According to r2SCAN+U, V4Si2O11 (P-1) (remark: the magnetic order is undecided) has a net moment of 0.00 μB/atom.
According to DFT-HSE06, CdBa2Te2Cl2 (P-4m2) has a computed least direct gap of 2.21 eV.
At the r2SCAN+rVV10 level, PbTl2Br4 (Cc) shows a density of 6.98 g/cm³ and a cohesive energy of 2.95 eV/atom.
As measured, VO2 (P21/c) has a volume of 9.84 Å³/atom (diffraction). According to DFT-PBE, VO2 (Pnma) has a volume of 9.1 Å³/atom.
According to r2SCANh, cubic TaCsO3 has a computed band gap of 2.99 eV.
According to DFT-HSE06, pyroxene-type GaBiO3 has a computed band gap of 3.10 eV.
At the DFT-r2SCAN level, ZnNaF3 (Im-3) shows a density of 4.06 g/cm³, an energy above competing phases of 20 meV/atom and a cohesive energy of 3.79 eV/atom.
At the r2SCAN+rVV10 level, BaTlI3 (Pnma) shows a density of 5.59 g/cm³, an energy above competing phases of 16 meV/atom and a cohesive energy of 3.32 eV/atom.
According to r2SCAN+U, Cs2CuFeF6 (Fm-3m) has a net moment of 0.00 μB/atom.
At the DFT-r2SCAN level, Pd2MgGd (Fm-3m) shows a bulk modulus of 94 GPa.
At the DFT-HSE06 level, WAlO4 (C2/m) shows a computed least direct gap of 2.39 eV.
According to DFT-PBEsol, NiAs-type TiTe has a net moment of 0.00 μB/atom.
According to DFT-HSE06, TaTl3Te4 (I-43m) has a computed least direct gap of 2.16 eV.
At the PBEsol+DMFT at 600 K level, FeCaO3 (P-1) (double counting: following, kelvin: 600) shows a magnetic ions' share of the states at the poorer edge of that gap of 42 %.
According to r2SCAN+U, Mn2Ba2O5 (I4/mmm) has a density of 6.09 g/cm³.
At the DFT-r2SCAN level, ScCuRb2F6 (Fm-3m) shows a density of 4.25 g/cm³ and a cohesive energy of 4.62 eV/atom.
At the DFT-r2SCAN level, Pd3Fe4H3 (R3) shows a volume of 10.2 Å³/atom.
According to r2SCAN+U, beta-TiCl3 (P63/mcm) has a largest atomic moment of 0.75 μB, a magnetisation of 0.00 T and a lead of parallel spins over the best other order of -172 meV per magnetic atom.
Measurements on MnO2 (phase not stated) find a density of 5 g/cm³ (298 K) and a cohesive energy of 4.5 eV per atom. At the r2SCAN+rVV10 level, MnO2 (Pmmn) shows a density of 4.76 g/cm³, an energy above competing phases of 189 meV/atom and a cohesive energy of 4.94 eV/atom.
According to DFT-PBE, Zn2Ti2Sc (I4/mmm) has a volume of 17.2 Å³/atom.
According to DFT-r2SCAN, ScRh2Sn2 (P-3m1) has a shear modulus of 57 GPa and a Young's modulus of 150 GPa.
According to r2SCAN+rVV10, CsSb2S4 (P-1) has an energy of formation of -0.65 eV/atom.
According to r2SCAN+rVV10, Cu2CO3Br2 (P2/c) has a spin polarisation of a current along its best direction of 0.0 %, a largest altermagnetic splitting of 0.00 eV, a mean altermagnetic splitting of 0.000 eV and a lead of the best altermagnetic order over the best other of -11.1 meV per magnetic atom.
At the r2SCAN+U+rVV10 level, Ba2CrO5C (Pmc21) shows an energy of formation of -2.49 eV/atom.
At the DFT-r2SCAN level, Pb6Mg13 (P-3m1) shows a volume of 26.2 Å³/atom.
At the r2SCAN+U level, Na2Mn2Cl3F3 (R32) shows a volume of 18.1 Å³/atom.
At the r2SCAN+rVV10 level, KYSiSe4 (C2/m) shows a density of 3.61 g/cm³, an energy above competing phases of 70 meV/atom and a cohesive energy of 4.34 eV/atom.
Measurements on SnZrS3 (Pnma) find a volume of 23.63 Å³/atom (295 K, diffraction). At the DFT-PBE level, SnZrS3 (Pnma) shows a volume of 25.5 Å³/atom.
According to r2SCAN+U, AlNiLi2O4 (P-1) has a volume of 8.2 Å³/atom.
As measured, CrTe2 (P-3m1) has a saturation moment per atom of 0.5667 μB. According to DFT-r2SCAN, CrTe2 (R-3m) (remark: the magnetic order is undecided) has a largest atomic moment of 2.98 μB, a magnetisation of 0.36 T, a size of the spin polarisation at Fermi level of 30 % and a lead of parallel spins over the best other order of 3 meV per magnetic atom.
At the r2SCAN+rVV10 level, Mn2Rb3As2Cl (Cmcm) shows a density of 3.84 g/cm³ and a cohesive energy of 3.14 eV/atom.
According to r2SCAN+rVV10, Hg2CuCsSe3 (Ama2) has a volume of 28.4 Å³/atom.